r²SCAN run on Ho3CuSiSe7 in P63, No. 173 finished: volume = 22.8 Å³/atom
r²SCAN run on Na5CuO2(OH)2 in Pnma, No. 62 finished: volume = 13.0 Å³/atom; vs experiment: volume 13.54 Å³/atom (diffraction)
r²SCAN run on Fe3Co in I4/mmm, No. 139 finished: volume = 11.4 Å³/atom
r²SCAN run on Li3CrU2S6 in P-1, No. 2 finished: volume = 20.0 Å³/atom
r²SCAN run on LaYAg in I4mm, No. 107 finished: volume = 29.3 Å³/atom
r2SCAN+rVV10 run on K3AuSe2 in R-3c, No. 167 finished: volume = 34.0 Å³/atom; vs experiment: volume 34.49 Å³/atom (diffraction)
r2SCAN+rVV10 run on KLiNpCl6 in P-31c finished: volume = 28.7 Å³/atom
r²SCAN run on Sr6InSi2 in Immm, No. 71 finished: volume = 36.6 Å³/atom
r²SCAN run on Sc2HfNbO in P4/mmm, No. 123 finished: volume = 17.3 Å³/atom
r²SCAN run on SrCd2Ga2 in I4/mmm, No. 139 finished: volume = 23.4 Å³/atom
r2SCAN+rVV10 run on Li2TlTmCl6 in R-3, No. 148 finished: volume = 27.2 Å³/atom
r²SCAN run on HfRh4Zn2In in P4/mmm finished: volume = 15.0 Å³/atom
r²SCAN run on SrPtIn5 in P4/mmm, No. 123 finished: volume = 24.9 Å³/atom
r²SCAN run on WFePd4 in P4/mmm, No. 123 finished: volume = 14.6 Å³/atom
r²SCAN run on Hf3Rh4Cu in Pmmm, No. 47 finished: volume = 16.0 Å³/atom
r²SCAN run on NaLiSb2S4 in C2, No. 5 finished: volume = 23.1 Å³/atom
r²SCAN run on SrCuAsSe3 in P21/m, No. 11 finished: volume = 23.8 Å³/atom
r2SCAN+U run on Li2NpO4 in Pnma, No. 62 finished: volume = 11.4 Å³/atom
r²SCAN run on AgCrTiS4 in P2/m, No. 10 finished: volume = 18.9 Å³/atom
r2SCAN+U run on K2InPuO6 in Fm-3m finished: volume = 14.4 Å³/atom
r²SCAN run on TlPaSiO5 in C2/c, No. 15 finished: volume = 16.0 Å³/atom
r²SCAN run on Y2Sn in P-62m, No. 189 finished: volume = 29.3 Å³/atom
r²SCAN run on monoclinic rubidium dihydrogen phosphate in P21/c, No. 14 finished: volume = 13.3 Å³/atom; vs experiment: volume 13.69 Å³/atom (diffraction)
r²SCAN run on TaNb2Mn in I4/mmm, No. 139 finished: volume = 16.1 Å³/atom
r2SCAN+rVV10 run on PbSn3Br8 in R-3m, No. 166 finished: volume = 34.2 Å³/atom
r2SCAN+rVV10 run on Cs2NaMg2H7 in I4/mmm, No. 139 finished: volume = 15.5 Å³/atom
r2SCAN+rVV10 run on Tl2MnCr2Te6 in C2/m, No. 12 finished: volume = 29.4 Å³/atom
r2SCAN+rVV10 run on Cs2NaGaCl6 in P-3m1, No. 164 finished: volume = 28.2 Å³/atom
r2SCAN+rVV10 run on Y4SiTe2Se in P2/m, No. 10 finished: volume = 26.7 Å³/atom
r²SCAN run on Ce2CrIrP2O2 in P-4m2 finished: volume = 16.2 Å³/atom
r²SCAN run on CaMgIn2 in P4/mmm, No. 123 finished: volume = 25.2 Å³/atom
r²SCAN run on HfFeRhIn in F-43m, No. 216 finished: volume = 16.4 Å³/atom